Calculated properties

Within PBEsol, La substituting for Sr in SrPd5 (P6/mmm) (25% La) is found to have a density of electronic states g(E) within roughly 0.4 eV on either side of the Fermi level of 0.811 states/eV per atom.
Within PBEsol, an In-for-Zn substitution (In_Zn) in MgZnO2 (P3m1, trigonal) (1 out of 9) is found to have a substitution energy E_sub of 1.1 eV.
Within optB88-vdW, a neutral vacancy on the Te sublattice (V_Te) (site 4 of 4) in SnGe4SeTe4 (Cm, monoclinic) (supercell of 30 atoms) is found to have a total spin moment ms of the cell of 0.001 μB and a largest single-site spin moment (m_max) of 0.001 μB.
CsYHgSe3 (Cmcm) was studied in r2SCAN, where its unit-cell edge length a equals 4.273 Å, its lattice constant b equals 16.15 Å, its c equals 11.12 Å, its mass per unit volume equals 5.706 g/cm^3, its mean nearest-neighbour (NN) spacing equals 2.855 Å and its average distance from Se to its 3 nearest neighbors equals 2.810 Å. Experimentally, it has a = 4.223, b = 15.839, c = 10.997 Å (153 K, diffraction, on the paper's own axes) and a density of 5.954 g/cm³ (orthorhombic, single crystal, 153 K, calculated from X-ray cell).
The (110) surface plane of B2 NiMn (Pm-3m, cubic) (4.1 Å thick) was studied in PBE, where its magnetic moment equals 2.2 μ_B/atom.
Fe2AsI (P-6m2, hexagonal) was studied in PBEsol, where its atomic volume equals 18 Å³ per atom.
The (110) surface of HfPdAl (F-43m) (6.5 Å film) was studied in PBEsol, where its surface energy equals 1.8 J m-2.
Within PBEsol, a W-for-Mo substitution (W_Mo) (site 2 of 2) in TiMo2RuN2 (Imm2, orthorhombic) (doped with 25% tungsten) is found to have a density of electronic states g(E) within roughly 0.4 eV on either side of the Fermi level of 0.547 states/eV per atom.
A neutral vacancy on the Ge sublattice (V_Ge) (site 3 of 5) in SiGe5N8 (Pm, monoclinic) (supercell of 28 atoms) was studied in PBE, where its total spin moment ms of the cell equals 4 μB and its largest single-site spin moment (m_max) equals 1.147 μB.
Within PBEsol, a neutral Ni-on-Ti antisite (Ni_Ti) (site 2 of 2) in Ti2CoNiSi2 (Pmn21, orthorhombic) (24-atom supercell, referenced to the pure elements) (remark: doubtful: it includes the strain energy of another functional's geometry) is found to have a formation energy E_f of 2.0 eV.
Within LDA, MoHf2C3 (P63mc, hexagonal) (remark: doubtful: the average over energy may be far from the value at the Fermi level itself, and can even change the other way) is found to have a density of electronic states g(E) within roughly 0.4 eV on either side of the Fermi level of 0.657 states/eV per atom.
A neutral Hf vacancy in HfZrO4 (P-4m2) (24-atom cell) was studied in r2SCAN, where its average outward displacement of the defect's nearest neighbors equals 0.028 Å and its displacement d_max of the most displaced host atom equals 0.277 Å.
Within PBEsol, TiV2MoO8 (P-1, triclinic) is found to have an atomic volume of 10 Å³ per atom.
A neutral vacancy on the In sublattice (V_In) (site 1 of 4) in In2AlP2Sb (P3m1, trigonal) (supercell of 36 atoms) was studied in HSE06 (remark: doubtful), where its total spin moment ms of the cell equals 0.500 μB and its largest single-site spin moment (m_max) equals 0.067 μB.
Within PBEsol+D3(BJ), an Ag-for-Zn substitution (Ag_Zn) in Mg3ZnS4 (Pm-3m, cubic) (1 out of 4) (remark: doubtful) is found to have a total spin moment ms of the cell of 0.405 μB and a largest single-site spin moment (m_max) of 0.068 μB.
A 2D form of Janus SnSSe (5-layer-thick film) was studied in PBE+D3(BJ) (remark: doubtful), where its electron affinity equals 6.1 eV.
A Br-for-Te substitution (Br_Te) (site 2 of 3) in Ga2TeSe (Cm, monoclinic) (1 out of 9) was studied in PBE+D3(BJ), where its unit-cell edge length a equals 16.70 Å, its lattice constant b equals 4.002 Å, its c equals 10.08 Å, its average distance from the dopant site to its 3 nearest neighbors equals 2.698 Å and its per-atom volume change ΔV/V0 equals -0.089 %.
Within SCAN, a 2D form of Sn2Ge2SeS7 (remark: doubtful) is found to have a hole effective mass (harmonic mean over directions) of 0.421 m₀.
The (100) surface plane of BaSrSi4 (I-4m2, tetragonal) (9.0 Å thick) was studied in PET-OMAD-S (machine-learned potential), where its surface energy equals 0.7 J m-2.
WTeMo2O12 (P4, tetragonal) was studied in HSE06, where its calculated Eg equals 1.8 eV.
Within PBEsol, Li9Sb2As (Cmcm, orthorhombic) is found to have a formation energy from the elements of -0.7 eV per atom.
SnSi (I-4m2, tetragonal) was studied in LDA, where its atomic volume equals 21 Å³ per atom.
Rb2CaHfSe4 (C2/m, monoclinic) was studied in LDA (remark: doubtful: it includes the strain energy of another functional's geometry), where its formation energy from the elements equals -1.6 eV per atom.
Within r²SCAN+rVV10, a neutral Mo vacancy in MoWSi4 (Cmmm) (36-atom cell, from the pure elements) (remark: doubtful: it includes the strain energy of another functional's geometry) is found to have a formation energy E_f of 4.0 eV.
Within LDA, a Ti-for-Ta substitution (Ti_Ta) in VTaC2 (R-3m, rhombohedral) (1 out of 7) is found to have a substitution energy E_sub of -0.8 eV.
A Nb-for-W substitution (Nb_W) (site 4 of 4) in W4S5Te3 (P3m1, trigonal) (1 out of 12) was studied in PBE+D3(BJ), where its unit-cell edge length a equals 3.276 Å, its c equals 25.32 Å, its average distance from the dopant site to its 6 nearest neighbors equals 2.465 Å and its per-atom volume change ΔV/V0 equals -0.159 %.
Within LDA, the (010) surface plane of Se2SiO6 (P21/c, monoclinic) (6.5 Å thick) is found to have an ionization potential (IP) of 7.3 eV.
A sheet of Sb4As3Br3 (C2/m) (2 layers) was studied in PBE+D3(BJ), where its mean nearest-neighbour (NN) spacing equals 2.806 Å, its thickness t measured between outermost atomic centres equals 16.59 Å and its average spacing between adjacent layers equals 9.457 Å.
Within r2SCAN, a neutral vacancy on the Ge sublattice (V_Ge) in GeSiO4 (P21/c, monoclinic) (36-atom supercell, referenced to the pure elements) (remark: doubtful: it includes the strain energy of another functional's geometry) is found to have a formation energy E_f of 12.0 eV.
The (110) surface plane of rock-salt scandium monosulfide (9.1 Å thick) was studied in optB86b-vdW, where its E_vac − EF equals 3.3 eV.
Within PBEsol, a (110) film of SnSe (about 11 Å thick, with S for the outermost Se) is found to have a calculated Eg of 0.0 eV.
PbRuO4 (P-421m, tetragonal) was studied in MACE-MPA-0 (machine-learned potential), where its lowest optical phonon frequency at Γ (imaginary shown as negative) equals 32.86 cm^-1.